rhombohedral C (carbon) (No. 166), freestanding sheet, 4L by optB86b-vdW (remark: doubtful) -> WF 4.43 eV; vs experimental value: C (P63/mmc): work function 4.8 eV (film, 7 layers, Kelvin probe force microscopy in ultra-high vacuum)
InAlO3 (R3c), (11-20) surface, 10.3 Å film by GGA-PBEsol -> VBM depth below vacuum 6.67 eV
(0001) h-magnesium oxide surface (No. 194), t_film = 8.5 Å by HSE -> computed bandgap 4.78 eV; vs experimental value: bulk MgO (Fm-3m): band gap 7.8 eV (direct)
rhombohedral Hf2 N5 Ti2 Zr1 (No. 166), C_N defect (next to 6 Hf), with 20% carbon by SCAN -> DOS near EF (about ±0.4 eV) 0.333 states/eV per atom
monoclinic Cd1 In2 Mg2 O8 Si1 (No. 8) by SevenNet-0 (machine-learned potential) -> arithmetic mean of the Voigt and Reuss shear moduli 42.34 GPa, Hill-averaged Young's modulus 114.3 GPa, highest Γ-point phonon frequency of the simulation cell 829.0 cm⁻¹, isotropic Poisson ratio (VRH) 0.350, aggregate compressional wave velocity VP 5.938 km/s, transverse acoustic velocity vT in polycrystalline form 2.849 km/s
La2Sn (P63/mmc) by r²SCAN -> volume per atom 32.2 Å^3/atom
monoclinic Ge3 Y1 (No. 15), Hf_Y defect, 1-in-8 replacement by r²SCAN -> substitutional energy 0.99 eV
In4TeSeS2 (Pm) by r2SCAN+D3(BJ) -> conduction-band effective mass 0.14 mₑ
Pt5TlSi (P4/mmm), neutral Tl vacancy, under +2.25% of biaxial strain in the (001) plane (on the ordered crystal's own axes), 28-atom cell by GGA-PBEsol -> DOS near EF (about ±0.4 eV) 0.653 states/eV per atom
orthorhombic B4 Fe2 Mo1 (No. 71) by GGA-PBEsol -> DOS near EF (about ±0.2 eV) 0.534 states/eV per atom, spin polarization ratio near the Fermi energy -61.97 %, largest local magnetic moment (spin contribution) 0.716 Bohr magnetons
(010) orthorhombic Bi1 F2 N2 V1 surface (No. 65), t_film = 11.3 Å by GGA-PBE -> net magnetic moment μ 0.13 μB per atom
NiGe, (001) film, about 12 Å thick by r²SCAN -> DOS near EF (about ±0.2 eV) 0.424 states/eV per atom